Computed values

[PBE+U] K2Ni3MnF12 (#166): V/N = 15.2 Å^3/atom
[GFN1-xTB (tight binding)] NbWMo2S8 (#25), -2% biaxial strain in the (010) plane (remark: doubtful: it relaxed to a cell whose proportions differ from the given one's by over 8%): V/N = 16.6 Å^3/atom
[PBE] TaNb2P3 (Amm2): V/N = 16.0 Å^3/atom
[PET-OMAD-S (machine-learned potential)] monoclinic ZrO2: V/N = 11.6 Å^3/atom [lab value: volume = 11.72 Å³/atom (diffraction)]
[LDA] Ti3V3Al2C4 (P-3m1): V/N = 11.3 Å^3/atom
[PBE] cubic RbNiF3 (#221): V/N = 14.0 Å^3/atom [lab value: RbNiF3 (P63/mmc): volume = 14.10 Å³/atom (diffraction)]
[WC] SiSn (Fm-3m), +1.5% biaxial strain in the (001) plane: V/N = 22.4 Å^3/atom
[PBEsol] SrCuNiAs2 (#119), -3% uniaxial strain along [100]: V/N = 17.6 Å^3/atom
[PET-OMat-S (machine-learned potential)] Ga-I: V/N = 20.3 Å^3/atom [lab value: volume = 19.47 Å³/atom (diffraction)]
[PET-MAD-S 1.6 (machine-learned potential)] Ca3SiGe5 (#146): V/N = 22.7 Å^3/atom
[BLYP] ordered Cd0.5Zn0.5Te (#156), +1% biaxial strain in the (0001) plane: V/N = 35.7 Å^3/atom
[PET-MAD-S 1.6 (machine-learned potential)] Ga3Al3N4As2 (#25), +1% uniaxial strain along [010]: V/N = 14.1 Å^3/atom
[PBE+D3] matlockite-type BiOBr: V/N = 21.4 Å^3/atom [lab value: volume = 20.64 Å³/atom (diffraction)]
[PBE] SnSi2CGe2 (Imm2), +1.6% uniaxial strain along [010]: V/N = 20.0 Å^3/atom
[PBE] Ga2AlN2Sb (#44): V/N = 18.3 Å^3/atom
[PBEsol] CrFeZn2 (#123) (remark: not the ground state): V/N = 12.8 Å^3/atom